First-principles data

Si<sub>9</sub>Sn<sub>5</sub> (space group R3m) was studied in PET-OMAD-S (machine-learned potential) (remark: without LO-TO splitting), where its highest optical phonon frequency at Γ equals 446 1/cm.

Within PET-MAD-S 1.6+D3(BJ) (machine-learned potential), a 2D sheet of HfSTe (+1.5% biaxial strain in its plane) (remark: without LO-TO splitting) is found to have a highest optical phonon frequency at Γ of 296 1/cm.

Within DFT (PBE), K<sub>5</sub>NaSe<sub>3</sub> (space group P-62m) (at 1.5 GPa) is found to have an atomic volume of 33.7 Å^3/atom.

BrCl<sub>2</sub>Na<sub>3</sub> (space group I4/mmm) (+2% biaxial strain in the (110) plane) was studied in DFT (PBEsol), where its static ε<sub>r</sub> equals 7.1.

When unstrained SiO2 (P3121) is measured, the volume is 12.56 Å³/atom (diffraction). Within non-SCC DFTB (tight binding), silica (SiO<sub>2</sub>) (space group Ima2) (+0.75% biaxial strain in the (100) plane) is found to have an atomic volume of 16.9 Å^3/atom.

CHfNTi (space group I-4m2) was studied in DFT (PBEsol), where its formation energy per atom equals -1.47 eV per atom.

Within DFT (PBEsol), In4NP2As (space group Amm2) (at 8 GPa) is found to have a density of states within about 0.2 eV of the Fermi energy of 0.110 states/eV per atom.

Within MACE-MPA-0 (machine-learned potential), IrO<sub>4</sub>Rh (space group Pmn2<sub>1</sub>) (+0.75% uniaxial strain along [100]) is found to have an atomic volume of 11.0 Å^3/atom.

Ca<sub>2</sub>F<sub>6</sub>Pb (space group P-3m1) was studied in DFT (PBEsol), where its lowest q = 0 optical phonon frequency ν<sub>opt</sub> (minus sign if imaginary) equals 69.97 1/cm.

Cu3Ge (space group Pmmn) (on the lattice of Cu3Sn) was studied in DFT (PBE), where its density of states within about 0.2 eV of the Fermi energy equals 0.319 states/eV per atom.

NaLiS2 (space group P63/mmc) (+0.8% uniaxial strain along [1-100]) was studied in DFT (PBE), where its direction-averaged hole mass m<sub>h</sub> (harmonic mean) equals 0.737 m0.

Al<sub>2</sub>As<sub>6</sub>Ga<sub>5</sub>Sb (space group R3m) was studied in DFT-LDA, where its calculated band gap E<sub>g</sub> equals 0.00 eV.

Within MACE-MPA-0 (machine-learned potential), BaCo2Bi2O (space group P4/mmm) is found to have a bulk modulus B<sub>0</sub> of 52 GPa.

Within rigid-ion Morse (force field), Al<sub>2</sub>O<sub>6</sub>SrTi (space group I-42m) (remark: doubtful: it relaxed to a cell whose proportions differ from the given one's by over 8%; without LO-TO splitting) is found to have a highest optical phonon frequency at Γ of 877 1/cm.

Within GFN1-xTB (tight binding), In3PAs2 (space group Imm2) is found to have a bulk modulus B<sub>0</sub> of 58 GPa.

C<sub>2</sub>Nb<sub>3</sub>V (space group P3m1) was studied in MACE-MPA-0 (machine-learned potential) (remark: doubtful: the cell is unstable against strain in DFT), where its second-order elastic constant C<sub>44</sub> equals 65.15 GPa, its Poisson's ratio (Voigt–Reuss–Hill average) equals 0.338, its aggregate compressional wave velocity V<sub>P</sub> equals 6.960 km s⁻¹, its S-wave velocity of the polycrystalline material equals 3.442 km s⁻¹ and its Debye temperature Θ<sub>D</sub> from the average sound velocity equals 485.2 K.